First-principles data

According to B3LYP, RhGe [Pnma] has a lattice constant a of 5.702 Å, a lattice constant b of 3.424 Å and a lattice constant c of 6.468 Å. Measurements on it find a = 5.7, b = 3.25, c = 6.48 Å (diffraction, on the paper's own axes).
At the HSE level, scheelite-type barium tungsten oxide [I41/a] shows a lattice constant a of 5.655 Å and a lattice constant c of 12.734 Å. Measurements on it find a = 5.64, c = 12.7 Å (tetragonal).
According to r²SCAN, bytízite (Cu3SbSe3) has a lattice constant a of 8.010 Å, a lattice constant b of 10.606 Å and a lattice constant c of 6.832 Å. Experimentally, it has a = 7.987, b = 10.614, c = 6.837 Å (diffraction, on the paper's own axes).
At the vdW-DF2 level, chalcopyrite silver gallium disulfide shows a lattice constant a of 5.982 Å and a lattice constant c of 10.780 Å. As measured, it has a = 5.75, c = 10.29 Å (chalcopyrite, 298 K).
At the LAK level, Lu5Sn3 [P63/mcm] shows a lattice constant a of 8.825 Å and a lattice constant c of 6.426 Å.
At the GGA-PBE level, AuCl3 [P21/c] (remark: it relaxed far from the starting structure) shows a lattice constant a of 7.077 Å, a lattice constant b of 11.934 Å, a lattice constant c of 7.237 Å and a cell angle β of 116.67 degrees. As measured, it has a = 6.57, b = 11.04, c = 6.44 Å (X-ray cell quoted from Acta Cryst. 11, on the paper's own axes).
At the r²SCAN level, kesterite CZGeS shows a lattice constant a of 5.309 Å and a lattice constant c of 10.533 Å. In experiments on it, a = 5.342, c = 10.51 Å (X-ray diffraction).
At the r²SCAN level, B2 HfRu [Pm-3m] shows a lattice constant a of 3.231 Å. As measured, it has a = 3.225 Å (diffraction).
At the BLYP level, SiP2O7 (silicon diphosphate) [Pa-3] shows a lattice constant a of 7.776 Å. Experiment gives it a = 7.46 Å (cubic high-temperature form, X-ray powder diffraction).
According to r²SCAN-L, Zn3P2S8 [P-4n2] has a lattice constant a of 7.826 Å and a lattice constant c of 9.103 Å. In the lab, it shows a = 7.823, c = 9.053 Å (diffraction).
At the rVV10 level, Tb4GaSbS9 [Aea2] shows a lattice constant a of 13.666 Å, a lattice constant b of 14.002 Å and a lattice constant c of 14.204 Å. When it is measured, a = 13.53, b = 13.85, c = 14.05 Å (293 K, diffraction, on the paper's own axes).
According to MS2, ErPdSb [F-43m] has a lattice constant a of 6.469 Å. As measured, it has a = 6.472 Å (single crystal, single-crystal X-ray diffraction).
According to GGA-PBE, omeiite (OsAs2) [Pnnm] has a lattice constant a of 5.472 Å, a lattice constant b of 6.251 Å and a lattice constant c of 3.050 Å. Experimentally, OsAs2 (Pnnm) has a = 5.412, b = 6.19, c = 3.013 Å (diffraction, on the paper's own axes).
At the BLYP level, Ba(N3)2 (barium diazide) [P21/m] shows a lattice constant a of 5.590 Å, a lattice constant b of 4.475 Å, a lattice constant c of 9.971 Å and a cell angle β of 98.94 degrees. In experiments on Ba(N3)2 (P21/m), a = 5.448, b = 4.399, c = 9.613 Å (single crystal, single-crystal X-ray diffraction, on the paper's own axes).
At the LDA level, tetragonal caesium superoxide shows a lattice constant a of 4.203 Å and a lattice constant c of 6.989 Å. When it is measured, a = 6.29 Å (CaC2 type, larger face-centred tetragonal cell).
At the HSEsol level, hexagonal MnPtGa shows a lattice constant a of 4.325 Å and a lattice constant c of 5.570 Å. As measured, MnPtGa (P63/mmc) has a = 4.328, c = 5.576 Å (diffraction).
According to rev-vdW-DF2, LuAg2 [I4/mmm] has a lattice constant a of 3.639 Å and a lattice constant c of 9.085 Å. As measured, it has a = 3.628, c = 9.113 Å (MoSi2 type).
According to GGA-PBE, H4B2O4 [P21/c] (remark: it relaxed far from the starting structure) has a lattice constant a of 9.034 Å, a lattice constant b of 7.668 Å, a lattice constant c of 8.403 Å and a cell angle β of 127.96 degrees.
At the GGA-PBEsol level, Na2WO4 (sodium wolframate) [Fd-3m] shows a lattice constant a of 9.109 Å. In the lab, it shows a = 9.108 Å (spinel).
According to revPBE+D3, NaAlGe [P4/nmm] has a lattice constant a of 4.094 Å and a lattice constant c of 7.226 Å. When it is measured, a = 4.163, c = 7.415 Å (anti-PbFCl type, tetragonal, XRD).
At the SCAN level, rock-salt cerium(III) nitride shows a lattice constant a of 5.056 Å. When it is measured, a = 5.021 Å (B1).
At the r²SCAN level, perovskite rubidium trifluoromanganate [Pm-3m] shows a lattice constant a of 4.234 Å. In experiments on it, a = 4.25 Å (cubic, X-ray diffraction).
According to r²SCANh, pyrite-type osmium diselenide has a lattice constant a of 5.954 Å. Experiment gives it a = 5.93 Å (C2 (pyrite type)).
At the optB88-vdW level, almandine (Fe3Al2Si3O12) shows a lattice constant a of 11.596 Å. In experiments on it, a = 11.526 Å (almandine).